When W₂Fe₂O₉ (Cmc2₁, orthorhombic) is calculated with r²SCAN+U, the formation energy is -1.94 eV per atom. We ran DFT (r2SCAN) on NbWMn6 (Cmme) and found that its density is 8.13 g/cm³, its energy above competing phases is 45 meV/atom, its cohesive energy is 4.20 eV/atom and its states at Fermi level is 0.63 per eV per atom. We ran isotropic Eliashberg theory in PBEsol on PdNb₃ (Pm3̄n, cubic) and found that its superconducting temperature by isotropic Eliashberg theory is 20.9 K. When Co3In3P4 (P21) is calculated with r²SCAN+rVV10, the formation energy is -0.32 eV per atom. When Cu2SiO4 (P42/mcm) is calculated with hybrid DFT (HSE06), the mean altermagnetic splitting in HSE06 is 0.028 eV. We ran r²SCAN+rVV10 on W₂Te₃ (P4/nmm, tetragonal) and found that its density is 9.61 g/cm³, its energy above competing phases is 348 meV/atom, its cohesive energy is 4.62 eV/atom and its states at Fermi level is 0.67 per eV per atom. When Fe₂Mn₂Cd₃Li₅Rb₇Se₁₄ (C2, monoclinic) is calculated with r²SCAN+rVV10, the net magnetic moment is 0.00 μB per atom. We ran DFT (r2SCAN) on MoVC (Pna2₁, orthorhombic) and found that its net magnetic moment is 0.00 μB per atom. We ran DFT (r2SCAN) on OsTcCr₆ (Pm3̄, cubic) and found that its largest atomic moment is 1.20 μB, its magnetisation is 0.00 T, its size of the spin polarisation at Fermi level is 0.00 % and its lead of parallel spins over the best other order is -27 meV per magnetic atom. We ran DFT (r2SCAN) on Pd₁₂TiY₃ (Im3̄m, cubic) and found that its net magnetic moment is 0.00 μB per atom. When CaLa2IrO6 (P21/m) is calculated with r²SCAN+rVV10, the density is 6.94 g/cm³, the energy above competing phases is 38 meV/atom, the cohesive energy is 6.35 eV/atom and the states at Fermi level is 0.12 per eV per atom. When CoSbO₆P (P2₁/c, monoclinic) is calculated with r²SCAN+U+rVV10, the density is 4.98 g/cm³ and the energy above competing phases is 49 meV/atom. When Cs6GaBi3 (P21/m) is calculated with r²SCAN+rVV10, the energy above competing phases is -40 meV/atom. When Pd₃Se₄ (Fd3̄m, cubic) is calculated with DFT (r2SCAN), the net magnetic moment is 0.00 μB per atom. When Mo₂SrO₆ (Fm3̄m, cubic) is calculated with DFT (r2SCAN), the density is 5.36 g/cm³, the energy above competing phases is 74 meV/atom, the cohesive energy is 5.82 eV/atom and the states at Fermi level is 0.23 per eV per atom. Experiment gives AgGaS2 (I-42d) a bulk modulus of 60 GPa (give or take 8, by high-pressure x-ray diffraction). We ran DFT (PBEsol) on silver gallium sulfide (R3̄m, rhombohedral) and found that its bulk modulus is 94 GPa. We ran r²SCAN+U on ScTiOsO6 (P1) and found that its density is 6.47 g/cm³ and its energy above competing phases is 138 meV/atom. When AlIrMn (I4/mmm, tetragonal) is calculated with DFT (r2SCAN), the formation energy is -0.70 eV per atom. We ran DFT (r2SCAN) on Rh3V2O10 (P21/c) and found that its density is 6.23 g/cm³, its cohesive energy is 5.25 eV/atom and its states at Fermi level is 0.338 per eV per atom. We ran DFT (r2SCAN) on Ir₂Ca (P6₃/mmc, hexagonal) and found that its volume is 17.7 Å³ per atom. When IrBaO₅ (P1̄, triclinic) is calculated with DFT (r2SCAN), the volume is 13.8 Å³ per atom. We ran r²SCAN+rVV10 on Bi₂PdMn₂ (P3m1, trigonal) and found that its volume is 22.3 Å³ per atom. We ran DFT (r2SCAN) on VThC₂ (P6₃/mmc, hexagonal) and found that its net magnetic moment is 0.00 μB per atom. When D022-ordered Ni₃Cr is calculated with DFT (r2SCAN), the formation energy is 0.02 eV per atom.